| compound | space group | case | functional | remark | result | experiment |
|---|---|---|---|---|---|---|
| rhombohedral VCrO3 | R3c, No. 161 | - | r2SCAN+U | without scattering by spins | lattice thermal conductivity along a at 300 K by the Boltzmann equation in r2SCAN+U 28.06 W/(m K); lattice thermal conductivity along b at 300 K by the Boltzmann equation in r2SCAN+U 28.06 W/(m K); lattice thermal conductivity along c at 300 K by the Boltzmann equation in r2SCAN+U 30.86 W/(m K); lattice thermal conductivity in its best direction at 300 K by the Boltzmann equation in r2SCAN+U 30.86 W/(m K); mean lattice thermal conductivity with one isotope of each element at 300 K by the Boltzmann equation in r2SCAN+U 29.13 W/(m K) | - |
| orthorhombic BaGe6N8 | Imm2, No. 44 | - | an optimally tuned hybrid (PBE-based, with a spin-orbit correction) | - | calculated excess of the least direct gap over the band gap, by the optimally tuned hybrid 0.36 eV | - |
| rhombohedral Fe17Ho2C3 | R-3m, No. 166 | - | r2SCAN | - | formation energy -0.07 eV/atom | - |
| La2BeO4 | Pnma | - | an optimally tuned hybrid with spin-orbit coupling | - | calculated band gap 6.00 eV | - |
| trigonal potassium sulphite | P-3m1, No. 164 | - | r2SCAN's bands fitted to HSE06's (with spin-orbit coupling) | - | band gap of the bands used, in HSE06 with spin-orbit coupling 6.37 eV | - |
| monoclinic Ti2Sc2N3 | C2/m, No. 12 | - | r2SCAN, for the best-conducting or the mean polarisation | above a zero of ε1 at 1.63 eV that is too damped to count | energy of the lowest plasmon for the best-conducting or the mean polarisation 13.57 eV | - |
| tetragonal SnK | I41/acd, No. 142 | temperature: 600, carriers: holes, doping: 19 | r2SCAN's bands with HSE06's correction to the gap (with spin-orbit coupling) | - | calculated band gap with spin-orbit coupling 1.19 eV | - |
| tetragonal TiSc4N5 | I4/mmm, No. 139 | - | r2SCAN+rVV10 | - | volume 10.9 Å³/atom | - |
| (3 3 1)-oriented XA-type CoFe2Si surface | - | - | r2SCAN | - | surface energy 2.46 J/m2 | - |
| monoclinic OsBaRb2O6 | C2/m, No. 12 | - | r2SCAN | - | calculated least direct gap 1.36 eV; calculated band gap with spin-orbit coupling 1.29 eV | - |
| trigonal tin sesquiselenide | P-3m1, No. 164 | - | the Boltzmann equation for a metal (r2SCAN, scaled by Ziman's formula, with PBEsol's spin-orbit correction) | - | phonon-limited resistivity at 77 K by Ziman's formula in r2SCAN, with any correction for spin-orbit coupling 27.46 μΩ cm | - |
| monoclinic Mn2RbTe4 | P2/m, No. 10 | - | r2SCAN | - | bulk modulus 20 GPa | - |
| tetragonal ReNb2B2 | P4/mbm, No. 127 | - | r2SCAN | - | shear modulus 205 GPa; Young's modulus 501 GPa | - |
| SrZn2Sb2 | P-3m1 | (0001) surface | r2SCAN | - | surface energy 0.32 J/m2 | - |
| rhombohedral Al2CoFe4 | R-3m, No. 166 | - | r2SCAN | - | volume 11.9 Å³/atom | - |
| schafarzikite-type NiSb2O4 | - | - | r2SCAN | - | volume 15.0 Å³/atom | volume = 14.79 Å³/atom (diffraction) |
| orthorhombic Bi2MgCaSr | Cmc21, No. 36 | - | r2SCAN | - | electronic permittivity by r2SCAN 10.67 | - |
| (1 3 0)-oriented orthorhombic ZnIrHf surface | Cmcm, No. 63 | - | r2SCAN | - | work function 4.04 eV | - |
| (4 0 -3)-oriented monoclinic Zn3LiKO4 surface | Cm, No. 8 | - | r2SCAN | may be polar | surface energy 0.71 J/m2 | - |
| cubic GaMnV6 | Pm-3, No. 200 | - | r2SCAN | - | volume 13.2 Å³/atom | - |
| (1 0 -1)-oriented monoclinic HZO surface | P21/c, No. 14 | - | r2SCAN | - | surface energy 1.40 J/m2 | - |
| tetragonal Al5CuS8 | P-42m, No. 111 | - | r2SCAN | - | net magnetic moment 0.00 μB/atom | - |
| 1T'-tantalum ditelluride | C2/m, No. 12 | - | r2SCAN | - | root-mean-square Fermi velocity 4.08 10⁵ m/s; plasma frequency along a 1.47 eV; plasma frequency along b 3.53 eV; plasma frequency along c 1.49 eV; mean plasma frequency within the layers in r2SCAN 2.70 eV | - |
| monoclinic copper(II) orthovanadate | P21/c, No. 14 | - | Boltzmann equation in r2SCAN+U | - | share of the lattice thermal conductivity that is tunnelling between modes at 300 K by the Boltzmann equation in r2SCAN+U 8.50 %; mean width of the phonons, as a share of their frequency, at 300 K by the Boltzmann equation in r2SCAN+U 2.05 % | - |
| stibivanite-2O (VSb2O5) | - | - | r2SCAN+U | - | volume 15.1 Å³/atom | volume = 14.77 Å³/atom (diffraction) |
| tetragonal Zn3Co | I4/mmm, No. 139 | - | r2SCAN | - | formation energy -0.03 eV/atom | - |
| AgMg2AlSe4 | I-42m | - | an optimally tuned hybrid (PBE-based) | - | tuned share of exact exchange at short range 39.4 %; spread of the Wannier function that it's tuned on 2.52 Å² | - |
| monoclinic Bi3AsSe2 | C2/c, No. 15 | - | r2SCAN+rVV10, from the optical spectrum | - | plasma energy of the free electrons 5.91 eV | - |
| BeZnSi2As4 | I-4 | - | strained cells' stresses (r2SCAN) | - | longitudinal modulus, as AMSET was given it 153 GPa | - |
| Na2Ga2GeS6 | Fdd2 | - | at 0 K, r2SCAN | - | largest clamped Pockels coefficient r 1.42 pm/V; largest clamped n³r over the permittivity along the field 1.59 pm/V; clamped n³r in the best direction 12.2 pm/V | - |
| TlTi2C MAX phase | - | - | r2SCAN | - | width of the hyperbolic range of photon energy 0.00 eV; chroma C* 7; lightness L* 77.5; redness a* -1; yellowness b* 7; least plasma energy over polarisations 1.79 eV | - |
| monoclinic MoAlO3 | P21/c, No. 14 | - | r2SCAN+U | - | volume 9.9 Å³/atom | - |